{"compound": "(110) Ag4Ge2La3Sn2 surface", "space_group": "C2/m, no. 12", "system": "thickness t = 12.9 Å", "method": "r2SCAN+SOC", "N(E) within ~0.2 eV of EF [states/eV per atom]": 0.552}
{"compound": "AlLuMgO4", "space_group": "R3m, no. 160", "method": "r2SCAN", "formation energy per atom [eV atom⁻¹]": -3.4}
{"compound": "(100) KLiTe2Zn surface", "space_group": "C2/m, no. 12", "system": "thickness t = 12.0 Å", "method": "LDA", "VBM depth below vacuum [eV]": 4.2}
{"compound": "Ca3MgO4", "space_group": "P4/mmm, no. 123", "system": "N_O center (next to 6 Ca), 1 of 16 replaced", "method": "r2SCAN", "net μ_spin per cell [μB]": 0.999, "maximum local spin moment [μB]": 0.541}
{"compound": "Hf5C4N", "space_group": "C2/m", "system": "(100) surface, 9.4 Å film", "method": "PBEsol", "N(E) within ~0.2 eV of EF [states/eV per atom]": 0.452}
{"compound": "MgO", "space_group": "Fm-3m", "system": "Ga substituting for Mg, 12.5% Ga", "method": "DD-r2SCANH", "remark": "doubtful: the run may have ended in a false, metastable or unconverged electronic or spin state", "computed largest eigenvalue gap in the neighborhood of the Fermi level [eV]": 4.588, "computed HOMO-LUMO gap [eV]": 0.000, "net μ_spin per cell [μB]": 0.111, "maximum local spin moment [μB]": 0.050, "experiment": "undoped MgO (Fm-3m): band gap 7.8 eV"}
{"compound": "AlCoCuNi", "space_group": "F-43m, no. 216", "method": "LDA", "N(E) within ~0.4 eV of EF [states/eV per atom]": 0.948}
{"compound": "Pb2Zr3O8", "space_group": "C2/m", "method": "r2SCAN", "mean atomic volume [Å³/atom]": 16}
{"compound": "ScZr2Ni2", "space_group": "P4/mbm", "method": "HSE06", "computed electronic band gap [eV]": 0.0}
{"compound": "MoSe4Ti", "space_group": "Cm, no. 8", "system": "sheet, number of layers: 4", "method": "vdW-DF3-opt2", "E_vac − EF [eV]": 5.9}
{"compound": "Sc5FeZn4", "space_group": "P4/mmm", "method": "HSE12", "N(E) within ~0.2 eV of EF [states/eV per atom]": 0.410}
{"compound": "Ca2N2Rh", "space_group": "I4/mmm, no. 139", "system": "V_Ca (q = 0) center, 25 atoms/cell", "method": "HSE06", "N(E) within ~0.4 eV of EF [states/eV per atom]": 0.459}
{"compound": "ZrTi4", "space_group": "I4/m", "method": "HSEsol", "N(E) within ~0.2 eV of EF [states/eV per atom]": 0.908}
{"compound": "ordered TaWS3.5Se0.5", "space_group": "Cm, no. 8", "system": "sheet, 1L", "method": "MS1", "computed electronic band gap [eV]": 0.2}
{"compound": "(100) AuBaSc surface", "space_group": "P4/nmm, no. 129", "system": "thickness t = 12.0 Å", "method": "PBEsol", "E_vac − EF [eV]": 2.6}
{"compound": "Ba2In3Bi2", "space_group": "C2/m", "method": "PBEsol", "separation of the closest pair of atoms [angstrom]": 2.965}
{"compound": "CrPd5Te", "space_group": "P4/mmm", "system": "neutral Te vacancy, 28-atom cell", "method": "r2SCAN", "remark": "not the ground state", "average nearest-neighbor outward relaxation at the defect site [angstrom]": -0.051, "maximum host-atom displacement [angstrom]": 0.051}
{"compound": "Ba2BiTaO6", "space_group": "R-3", "system": "Sn substituting for Ta, 1 in 4", "method": "LDA", "remark": "doubtful: it includes the strain energy of another functional's geometry", "substitution energy E_sub [eV]": 6.6}
{"compound": "(100) ordered Cd0.2Hg0.8S0.4Se0.6 surface", "space_group": "I-4m2, no. 119", "system": "thickness t = 6.4 Å", "method": "TASK", "VBM depth below vacuum [eV]": 5.4}
{"compound": "Sc3ZnGa2", "space_group": "P-3m1", "system": "Pb substituting for Ga (site 2 of 3), 1 in 12", "method": "r2SCAN", "substitution energy E_sub [eV]": 0.7}
{"compound": "NiRu3", "space_group": "P-6m2, no. 187", "system": "Cu_Ni center, 1 of 9 replaced", "method": "HSE06", "remark": "doubtful: it includes the strain energy of another functional's geometry", "substitution energy E_sub [eV]": 0.0}
{"compound": "Zr4CoNi3", "space_group": "Pmm2", "system": "Y substituting for Zr (next to 4 Co and 3 Ni), 1 in 16", "method": "HSE06", "remark": "doubtful: it includes the strain energy of another functional's geometry", "substitution energy E_sub [eV]": 0.7}
{"compound": "InMn4Nb", "space_group": "F-43m, no. 216", "system": "Pb_In center, 1 of 4 replaced", "method": "HSE06", "remark": "doubtful: it includes the strain energy of another functional's geometry", "substitution energy E_sub [eV]": 0.3}
{"compound": "La2Ag3GaAl4", "space_group": "P-4m2", "system": "Pb substituting for Ga, 1 in 4", "method": "LDA", "N(E) within ~0.4 eV of EF [states/eV per atom]": 0.454}
{"compound": "Cs2HSbSn", "space_group": "P-1, no. 2", "system": "Cu_i (q = 0) center, 30 atoms/cell", "method": "HSE06", "computed largest eigenvalue gap in the neighborhood of the Fermi level [eV]": 0.705, "computed HOMO-LUMO gap [eV]": 0.705, "net μ_spin per cell [μB]": 1, "maximum local spin moment [μB]": 0.263}
{"compound": "(10-11) MoTa6 surface", "space_group": "R-3, no. 148", "system": "thickness t = 8.2 Å", "method": "PBEsol", "N(E) within ~0.2 eV of EF [states/eV per atom]": 1.143}
{"compound": "(100) AsLaRh2Sb surface", "space_group": "P4/nmm, no. 129", "system": "thickness t = 8.8 Å", "method": "vdW-DF-C09", "E_vac − EF [eV]": 3.9}
{"compound": "Al4NP3", "space_group": "R3m, no. 160", "method": "BEEF-vdW", "CBM effective mass [m_0]": 0.21}
{"compound": "Ti4IrRh", "space_group": "P4/mmm", "system": "(110) surface, 8.6 Å film", "method": "rev-vdW-DF2", "N(E) within ~0.2 eV of EF [states/eV per atom]": 1.074}
{"compound": "CrB-type scandium monosilicide", "system": "Pb_Sc center, 1 of 14 replaced", "method": "PBEsol", "substitution energy E_sub [eV]": 3.4}
{"compound": "In4O9PZn4", "space_group": "Cm, no. 8", "system": "distant dopant pair", "method": "r2SCAN+D3(BJ)-ATM", "remark": "doubtful: the reference from which the result counts may be unsound", "defect–defect interaction energy (negative if attractive) [eV]": -0.836}
{"compound": "In5PdZr", "space_group": "P4/mmm, no. 123", "system": "Zr_Pd (q = 0) center, 28 atoms/cell", "method": "r2SCAN+SOC", "N(E) within ~0.4 eV of EF [states/eV per atom]": 0.456}